Computed values

r2SCAN gives a free-standing 2D crystal of H₂P₂ZrO₆ (P3̄m1, #164) (number of layers: 1) a valence band maximum below the vacuum level of 6.9 eV.
HSE06@PBE predicts that a free-standing 2D crystal of PtZrS₂Se₂ (Pm, #6) (number of layers: 1) (remark: doubtful) has a valence band maximum below the vacuum level of 6.2 eV.
LDA gives a free-standing 2D crystal of Sn₃PbO₄ (Amm2, #38) (number of layers: 2) (remark: doubtful) a valence band maximum below the vacuum level of 5.0 eV.
PBE gives the (001) surface of GeO2 (C2/m) (12.8 Å film) a valence band maximum below the vacuum level of 7.4 eV.
LDA predicts that the (112̄0) face of SnSi₂Ge₃ (P3m1, #156) (H-capped slab of thickness 6.0 Å) has a valence band maximum below the vacuum level of 4.8 eV.
LDA predicts that the neutral point defect V_W in a sheet of tungsten disulphide (WS₂) (cell size N_atoms = 36) has a valence band maximum below the vacuum level of 5.8 eV.
PBE predicts that the (100) face of ordered Si₀.₅Ge₀.₅ (Pmma, #51) (H-capped slab of thickness 7.9 Å) has a valence band maximum below the vacuum level of 4.6 eV.
PBEsol predicts that the (0001) face of GaInO₃ (R3̄, #148) (18.8 Å thin film) has a valence band maximum below the vacuum level of 6.2 eV.
HSE06@PBE predicts that a free-standing 2D crystal of SnGeSb₄Te₈ (C2/m, #12) (number of layers: 2) has a valence band maximum below the vacuum level of 4.7 eV.
LDA gives the (101̄1) face of InScO₃ (R3̄, #148) (13.2 Å thin film) a valence band maximum below the vacuum level of 6.4 eV.
HSE06@PBE gives the (100) face of ordered Zr₀.₅Hf₀.₅O₂ (I4̄m2, #119) (6.0 Å thin film) a valence band maximum below the vacuum level of 7.7 eV.
PBE gives the (001) face of monoclinic magnesium tungsten oxide (5.0 Å thin film) a valence band maximum below the vacuum level of 7.8 eV.
r2SCAN gives the (112̄0) face of CdMgSSe (P3m1, #156) (12.5 Å thin film) a valence band maximum below the vacuum level of 6.5 eV.
WC gives the (100) face of AuKS (Cmcm, #63) (15.7 Å thin film) a valence band maximum below the vacuum level of 4.3 eV.
optB88-vdW gives a sheet of NiClI (R3m) (1 layer) (remark: doubtful) a valence band maximum below the vacuum level of 5.0 eV.
PBE gives the (110) face of chalcopyrite copper aluminium diselenide (8.0 Å thin film) a valence band maximum below the vacuum level of 5.3 eV.
SCAN predicts that the (11-20) surface of Ga2AlAsSb2 (P3m1) (8.5 Å film) has a valence band maximum below the vacuum level of 4.9 eV.
Measurements on the (110) surface of InSb (F-43m) find an ionisation energy of 4.84 eV (single crystal, (110) face, 1x1 surface). HSE03 gives the (110) surface of zinc-blende InSb (F-43m) (4.7 Å film) a valence band maximum below the vacuum level of 5.1 eV.
As measured, Cs2SnI6 (Fm-3m) has an ionisation energy of 5.94 eV (powder, 300 K, UPS). r2SCAN predicts that the (111) face of cesium hexaiodostannate double perovskite (13.3 Å thin film) has a valence band maximum below the vacuum level of 5.9 eV.
HSEsol predicts that the (110) surface of ThSiO4 (I41/amd) (10.1 Å film) has a valence band maximum below the vacuum level of 8.1 eV.
LDA predicts that a sheet of GeCr2SiSe6 (R3) (1 layer) has a valence band maximum below the vacuum level of 5.9 eV.
HSE06@PBE predicts that the (112̄0) face of NbLiS₃ (R3c, #161) (6.3 Å thin film) has a valence band maximum below the vacuum level of 6.7 eV.
AM05 predicts that the (010) face of thallium metavanadate (TlVO₃) (Pbcm, #57) (21.9 Å thin film) has a valence band maximum below the vacuum level of 6.7 eV.
rev-vdW-DF2 predicts that a free-standing 2D crystal of GeSb₂S₂Te₂ (R3m, #160) (number of layers: 2) (remark: doubtful) has a valence band maximum below the vacuum level of 4.3 eV.